{"compound": "monoclinic BeCd4Se2Te3", "space_group": "#8", "method": "PET-OMAD-S+D3(BJ) (machine-learned potential)", "volume [Å³/atom]": 28}
{"compound": "β-TiPt", "method": "r²SCAN", "volume [Å³/atom]": 16, "experimental value": "volume = 16.26 Å³/atom (diffraction)"}
{"compound": "TaHfC2", "space_group": "P4/mmm", "method": "GGA-PBEsol", "remark": "without LO-TO splitting", "highest optical phonon frequency at Γ [1/cm]": 639}
{"compound": "rhombohedral ordered Ge1.5Si1.5N4", "space_group": "#146", "system": "+0.5% biaxial strain parallel to (0001)", "method": "GGA-PBE", "out-of-plane strain ε_⊥ for the (0001) orientation [%]": -0.231}